Simulation summary

| Crystal | Space group | System | experiment | Functional | Remark | Result |
|---|---|---|---|---|---|---|
| InAl2N2As | Imm2 | - | - | PET-OMat-S (machine-learned potential) | - | volume 15.5 Å³/atom |
| Ba₃HfSn₂O₉ | No. 123 | +1% uniaxial deformation along [110], cell otherwise fixed | - | DFT-PBEsol | - | mean distance to the nearest neighbour 2.238 Å; shortest distance from O to its first shell of neighbours 2.055 Å; longest distance from O to its first shell of neighbours 2.080 Å |
| rhombohedral Sb | - | (0001) in-plane biaxial strain of +1% | unstrained Sb (R-3m): volume 29.99 Å³/atom (78 K, diffraction) | DFT-PBE | - | volume 32.1 Å³/atom |
| NiCu2Al3 | P4/mmm | - | - | EAM (force field) | doubtful: it relaxed to a cell whose proportions differ from the given one's by over 8%; without LO-TO splitting | highest zone-center phonon frequency 281 cm-1 |
| Mn₂HgSeTe₂ | No. 156 | - | - | PW91 | not the ground state | largest spin moment on one atom 4.274 μB |
| wurtzite AlN | - | uniaxial strain ε = -2% along [0001] | - | DFT-PBEsol | - | lowest optical phonon at the zone centre (negative if imaginary) 241.1 cm⁻¹ |
| ScInGaN₃ | No. 164 | - | - | PET-OMAD-S (machine-learned potential) | - | formation energy -0.67 eV/atom |
| Y₃AlN₄ | No. 6 | - | - | DFT-PBEsol | - | bulk modulus 130 GPa |
| TiO₂ | No. 152 | - | TiO2 (anatase, I41/amd): smallest direct gap 3.5 eV | DFT-PBE | - | calculated smallest direct gap 3.405 eV |
| MnRu₂Co | No. 156 | - | - | PET-OMat-S (machine-learned potential) | - | lowest optical phonon at the zone centre (negative if imaginary) 137.4 cm⁻¹ |
| MnSe | P63/mmc | on the lattice of NiSe | - | AM05 | - | density of states within about 0.2 eV of the Fermi level 1.160 states/eV per atom; mean Fermi velocity 2.362 10⁵ m/s; spin polarisation near the Fermi level -43.94 %; largest spin moment on one atom 2.782 μB |
| ScGaAl2O6 | Cm | - | - | DFT-PBEsol | - | formation energy -2.92 eV/atom |